DFT-r2SCAN run on TaNiSi (F-43m, #216), at 5 GPa finished: lattice parameter a = 5.586 angstrom, density = 10.20 g cm⁻³, average nearest-neighbour interatomic distance = 2.419 angstrom, shortest center-to-vertex distance in the Ta coordination polyhedron = 2.419 angstrom, maximum first-shell bond length around tantalum = 2.419 angstrom, volume change = -2.329 %
r2SCAN+D3(BJ)-ATM run on Ca2MgTeO6 (C2/m, #12) finished: formation energy from the elements = -2.59 eV/atom
DFT-HSE06 run on MoCuNi2 (I-4m2, #119) (remark: without LO-TO splitting) finished: maximum zone-center phonon frequency (no LO-TO splitting) = 271 cm⁻¹
DFT-r2SCAN run on ZrIrZnIn (F-43m, #216), -1% uniaxial strain along [110] finished: density = 11.11 g cm⁻³, average nearest-neighbour interatomic distance = 2.822 angstrom, shortest center-to-vertex distance in the In coordination polyhedron = 2.822 angstrom, maximum first-shell bond length around indium = 2.827 angstrom, mean strain normal to the load axis = 0.487 %
r2SCAN+SOC run on CsCl-type RuZr finished: volume = 17.3 Å³ per atom [experiment: volume = 17.21 Å³/atom (diffraction)]
MACE-MPA-0 (machine-learned potential) run on Cd2HfSnO6 (R3, #146), +1.5% biaxial strain in the (0001) plane finished: volume = 13.1 Å³ per atom
rVV10 run on damiaoite (PtIn2) finished: DOS within ~0.2 eV of E_F = 0.419 states/eV per atom, mean Fermi velocity ⟨v_F⟩ = 10.39 10⁵ m/s
rVV10 run on BaSrTeBr2 (P2/m, #10) finished: B_0 = 20 GPa
PET-OMAD-S (machine-learned potential) run on Hf2WGa3 (R-3m, #166), on the lattice of Hf2WAl3 (remark: without LO-TO splitting) finished: maximum zone-center phonon frequency (no LO-TO splitting) = 298 cm⁻¹
DFT-PBEsol run on Mg2ZnO3 (C2/c) (remark: without LO-TO splitting) finished: maximum zone-center phonon frequency (no LO-TO splitting) = 542 cm⁻¹
PET-MAD-S 1.6 (machine-learned potential) run on MgCd3SeTe3 (Pmm2, #25), +1% uniaxial strain along [010] finished: volume = 33.1 Å³ per atom
DFT-r2SCAN run on ordered Ta0.5Nb0.5Cr2 (F-43m, #216), on the lattice of HfNbCr4 finished: lowest ω_opt(Γ) (< 0 if imaginary) = 154.9 cm⁻¹
DFT-PBEsol run on Ca5Te3SSe (Cm, #8) finished: B_0 = 45 GPa
DFT-HSE06 run on La4Al2O (I4/mmm, #139) finished: B_0 = 56 GPa
DFT (LDA) run on NaPbIrH6 (F-43m, #216) (remark: without LO-TO splitting) finished: maximum zone-center phonon frequency (no LO-TO splitting) = 1990 cm⁻¹
r2SCAN+rVV10 run on ZrPd2P2 (P-3m1, #164) finished: formation energy from the elements = -0.91 eV/atom